With HSE06, we obtain for Cu3In7Sn2S16 (Pmm2) a calculated Eg of 1.14 eV. With HSE06, we obtain for Na2UO4 (Cmmm) a calculated Eg of 4.02 eV. Calculations on BaLaCu2Sb2 (barium lanthanum copper antimonide) (P-3m1) with r2SCAN yield a calculated Eg of 0.00 eV. Calculations on RbZn4As3 (rubidium zinc arsenide) (P4/mmm) with HSE06 yield a calculated Eg of 0.72 eV. In experiments on RbZn4As3 (P4/mmm), the band gap is 0.58 eV (polycrystal, Arrhenius fit of intrinsic resistivity above 595 K). Calculations on Rb2TlInBr6 (rubidium thallium indium bromide) (Fm-3m) with r2SCAN+rVV10 yield a calculated Eg of 1.88 eV. Calculations on LiClF2 (C2/m) with DD-r2SCANH yield a calculated Eg of 5.90 eV. With HSE06, we obtain for InGeSe (R-3m) a calculated Eg of 0.75 eV. Calculations on PbV2Cl6 (lead vanadium chloride) (R3) with HSE06 yield a calculated Eg of 3.21 eV.